First-principles data

At the PBE+U level, Gd2AuP2As (Pnma, #62) shows a formation energy of -0.96 eV per atom.

According to r2SCAN, SrSc2NbO6 (R32) has a formation energy of -3.14 eV per atom.

At the PBE level, YMn2Ge2C (P4/mmm, #123) (ferromagnetically ordered) shows a density of states within about 0.4 eV of the Fermi level of 0.678 states/eV per atom, a spin polarisation near the Fermi level of -15.15 % and a largest spin moment on one atom of 0.674 μB.

According to PBEsol, awaruite (Ni3Fe) has a density of states within about 0.2 eV of the Fermi level of 0.757 states/eV per atom, a spin polarisation near the Fermi level of -58.75 %, a shear modulus (Hill average) of 106.8 GPa, a Young's modulus (Hill average) of 276.3 GPa, an elastic constant C11 of 312.7 GPa and an elastic constant C12 of 177.1 GPa. In the lab, it shows a C11 of 246 GPa (298 K) and a C12 of 148 GPa (298 K).

At the PBE level, CaMgHfGe2 (Cmmm, #65) ((001)-plane biaxial strain: -1%) shows a density of states within about 0.2 eV of the Fermi level of 0.282 states/eV per atom, an energy relative to the unstrained cell of 1.935 meV/atom and a mean in-plane stress, positive in tension of -1.475 GPa.

At the GW (G0W0@PBE) level, wurtzite GaN (-2% uniaxial strain parallel to [0001]) shows a computed band gap of 3.18 eV. Experiment gives unstrained GaN (2H, P63mc) a band gap of 3.39 eV (300 K).

According to PBEsol, NaAgHgO2 (I4mm, #107) (under 2.5 GPa pressure) has a density of states within about 0.2 eV of the Fermi level of 0.121 states/eV per atom.

According to WC, Ru2Co5Ge2Si2 (P3m1) has a density of states within about 0.4 eV of the Fermi level of 1.018 states/eV per atom, a spin polarisation near the Fermi level of -18.78 % and a largest spin moment on one atom of 1.290 μB.

According to PET-MAD-S 1.6+D3(BJ) (machine-learned potential), trigonal Te (P3121, #152) ((0001)-plane biaxial strain: +2%) (remark: without LO-TO splitting) has a highest zone-center phonon of 138 cm⁻¹. Experiment gives unstrained Te (P3221) a highest zone-centre phonon of 142 cm⁻¹ (Raman).

At the MACE-MPA-0 (machine-learned potential) level, Ru4CSi3 (R3, #146) shows an elastic constant C44 of 53.56 GPa, a Poisson's ratio (Hill average) of 0.297, a longitudinal speed of sound in a polycrystal of 5.607 km/s, a transverse speed of sound in a polycrystal of 3.013 km/s and an elastic Debye temperature of 429.3 K.

At the PBE+D3 level, wurtzite AlN ((11-20)-plane biaxial strain: +1.6%) shows a volume of 10.8 Å³ per atom. Experimentally, unstrained AlN (P63mc) has a volume of 10.43 Å³/atom (diffraction).

According to PBE, wurtzite CdTe (under uniaxial strain of -1.5% in the [0001] direction, other dimensions fixed) has a mean distance to the nearest neighbour of 2.850 Å, a shortest distance from Te to its first shell of neighbours of 2.850 Å and a longest distance from Te to its first shell of neighbours of 2.854 Å.

At the PBEsol level, Ti3Si3N8 (R3, #146) shows a hole mass (harmonic mean over directions) of 1.600 m_e.

According to SevenNet-l3i5 (machine-learned potential), BaAl4 (I4/mmm, #139) (under biaxial strain of +4.5% in the (001) plane, other dimensions fixed) has an energy relative to the unstrained cell of 26.65 meV/atom and a mean in-plane stress, positive in tension of 3.571 GPa.

According to PBE, ZrTi3O8 (P2/m) (+3% biaxial strain in the (100) plane, other dimensions held) (remark: doubtful) has an electron effective mass of 1.07 electron masses.

According to PBEsol, rock-salt TiN (Fm-3m, #225) (remark: without LO-TO splitting) has a highest zone-center phonon of 536 cm⁻¹.